DFT results

With r2SCAN, we obtain for a neutral Cu-site vacancy in CuPd₆Pt in P4/mmm (32-atom cell) a N(E) within ~0.4 eV of E_F of 1.445 states/eV per atom. Calculations on ramsdellite TiO2 in Pnma with PET-OMat-S+D3(BJ) (machine-learned potential) yield an atomic volume of 11 Å³/atom. As measured, it has a volume of 11.43 Å³/atom (diffraction). With r2SCAN, we obtain for MoTa in C2/m a formation enthalpy of -0.2 eV atom⁻¹. With HSE06, we obtain for a neutral Cu-site vacancy (site 1 of 3) in Cu₃Pd₄Pt in Pmma (32-atom cell, from the pure elements) (remark: doubtful: it includes the strain energy of another functional's geometry) a defect formation energy of 1.7 eV. Calculations on a neutral Co-site vacancy in CoSrGe₂ in R-3m (32-atom cell, from the pure elements) with r2SCAN yield a defect formation energy of 0.5 eV. Calculations on MoV₆Si in Pm-3 with PBEsol yield a calculated energy band gap of 0.0 eV. Calculations on the (100) facet of PtCoFe in I4mm (5.3 Å film) with HSE12s yield a magnetic moment of 2.1 μB per atom. Calculations on Y on the Sr site in CuSrO₂ in Cmcm (1 in 8) with N12 (remark: doubtful: it includes the strain energy of another functional's geometry) yield a ΔE_sub of -1.7 eV. With HSE06, we obtain for the (100) surface of CuGa2AsTe2 in I-4m2 (4.2 Å film) an EA of 3.6 eV. With HSE06, we obtain for Tl on the In site in In₂Y₆N in Fm-3m (1 in 8) (remark: doubtful) a N(E) within ~0.4 eV of E_F of 0.648 states/eV per atom. Calculations on CaSrSi₂N₂ in P2₁/m with PBEsol yield a N(E) within ~0.4 eV of E_F of 0.137 states/eV per atom. Calculations on a (010) film of Ga₂PtCa (about 10 Å thick, with Sr for the outermost Ca) with PBEsol+SOC yield a N(E) within ~0.2 eV of E_F of 0.499 states/eV per atom.